Simulation summary

DD-RSH-CAM gives α-cristobalite silica (ε_biax = +0.5% in the (001) plane) a calculated minimum direct band gap of 10.82 eV. Measurements on unstrained SiO2 (P42/mnm) find an optical gap of 8.75 eV (single crystal, 290 K, optical absorption threshold).
r2SCAN meta-GGA predicts that K2Li4BiSb [Pmm2] has a m_e* of 0.22 m₀.
r2SCAN meta-GGA gives Cu2AlBS4 [I-4] (-0.8% biaxial strain in the (001) plane) a minimum optical phonon frequency ω_min at the Γ point (imaginary modes negative) of 92.78 cm⁻¹.
GGA-PBEsol gives LaYTa2O8 [P2] (ε_biax = -2.4% in the (001) plane) a mean atomic volume of 12 Å³/atom.
GGA-PBEsol gives hawleyite (cadmium sulphide) (ε_biax = +3% in the (111) plane) a minimum optical phonon frequency ω_min at the Γ point (imaginary modes negative) of 217.2 cm⁻¹, a mean κ_lat (T = 300 K) of 16.07 W/(m·K), a κ_L (⊥ c, 300 K) of 16.75 W/(m·K), a κ_L,c(300 K) of 14.72 W/(m·K) and a Tr(κ_L)/3 at 300 K with zero isotopic mass variance of 16.79 W/(m·K). When unstrained CdS (P63mc) is measured, the thermal conductivity is 0.2 W/(cm K), or 20 W/(m K) (300 K) and the thermal conductivity is 20 W/(m K) (along c, 300 K). When unstrained CdS (greenockite, P63mc) is measured, the thermal conductivity is 14 W/(m K) (in the basal plane).
PET-OMat-S (machine-learned potential) gives ordered Mg0.5Zn0.5BeSe0.5S1.5 [Cm] a mean atomic volume of 19 Å³/atom.
PET-OMat-S (machine-learned potential) predicts that CaZrB4 [P6/mmm] has a stiffness matrix element C44 of 121.2 GPa, a VRH Poisson's ratio of 0.160, an aggregate compressional wave velocity V_P of 9.161 km/s, a shear sound speed (polycrystalline) of 5.829 km/s and a Debye temperature Θ_D from the average sound velocity of 851.8 K.
HSE06 hybrid DFT gives ordered K0.5Na0.5AgC2N2 [P2/m] (external pressure of 4 GPa) a calculated energy gap of 3.9 eV.
PET-OMat-S (machine-learned potential) gives B2NP [P-4m2] (+1% uniaxial strain along [001]) a mean atomic volume of 9 Å³/atom.
DD-PBE0 predicts that ordered Cs0.5Rb0.5Br0.75I0.25 [Cmmm] has a calculated energy gap of 6.8 eV.
PET-MAD-S 1.6 (machine-learned potential) predicts that ordered In0.75Al0.25P0.25As0.75 [Pmm2] (external pressure of 1 GPa) has a minimum optical phonon frequency ω_min at the Γ point (imaginary modes negative) of 50.57 cm⁻¹.
GGA-PBEsol gives ordered Mg0.5Cd0.25Zn0.25Te [P-4m2] a long-wavelength index of refraction (isotropic average) of 2.661.
PET-MAD-S 1.6 (machine-learned potential) predicts that Ga6Si5 [R-3c] has a VRH shear modulus G of 47.71 GPa, a Young's modulus (Voigt–Reuss–Hill average) of 118.7 GPa, a stiffness matrix element C11 of 136.8 GPa, a stiffness matrix element C12 of 45.18 GPa, a stiffness matrix element C13 of 45.11 GPa and a stiffness matrix element C33 of 153.3 GPa.
SevenNet-0 (machine-learned potential) predicts that LaIrGa3 [I4mm] has a minimum optical phonon frequency ω_min at the Γ point (imaginary modes negative) of 52.87 cm⁻¹.
HSE06 hybrid DFT predicts that FrRbLuInI6 [F-43m] (remark: doubtful: it includes the strain energy of another functional's geometry) has an energy relative to the composition-weighted average of Fr2LuInI6 and Rb2LuInI6 in their Fm-3m forms of 0.125 meV per atom.
HSE06 hybrid DFT predicts that dicobalt nitride [Pnnm] (+5.4% shear, axes [001] and [100]) has a calculated energy gap of 0.0 eV.
PET-MAD-S 1.6 (machine-learned potential) gives Rb2AsF5 [I4mm] a VRH shear modulus G of 10.29 GPa, a Young's modulus (Voigt–Reuss–Hill average) of 26.52 GPa, a stiffness matrix element C11 of 34.62 GPa, a stiffness matrix element C12 of 14.25 GPa, a stiffness matrix element C13 of 13.94 GPa and a stiffness matrix element C33 of 34.76 GPa.
GGA-PBEsol predicts that FeCuAl [P4/nmm] has a mean atomic volume of 12 Å³/atom.
PET-OMAD-S+D3(BJ) (machine-learned potential) gives wurtzite magnesium telluride [P6_3mc] (ε_biax = +1.5% in the (0001) plane) an energy difference ΔE with respect to the unstrained lattice of 2.665 meV per atom and a direction-averaged in-plane stress σ_ip (positive for tension) of 0.884 GPa.
GGA-PBEsol gives ordered In0.5GaAl0.5O3 [R-3] ((0001) biaxial strain, ε_∥ = +1.5%, ε_⊥ = 0) a static k value of 15.
TASK predicts that Ag2HgSiSe4 [Pmn2_1] has a calculated energy gap of 0.9 eV.
PET-OMat-S (machine-learned potential) gives YNiP2 [I-4m2] a VRH shear modulus G of 79.05 GPa, a Young's modulus (Voigt–Reuss–Hill average) of 194.4 GPa, a stiffness matrix element C11 of 218.3 GPa, a stiffness matrix element C12 of 78.87 GPa, a stiffness matrix element C13 of 71.16 GPa and a stiffness matrix element C33 of 200.4 GPa.
LAK predicts that WTa2Mo6 [P-31m] has a near-Fermi-level density of states (DOS, window half-width ≈ 0.2 eV) of 0.440 states/eV per atom.
DD-r²SCANH predicts that ordered Mg0.5Zn0.5SiSb1.5P0.5 [P1] (+1.6% strain along the [001] axis, no transverse cell relaxation) has a calculated energy gap of 1.3 eV.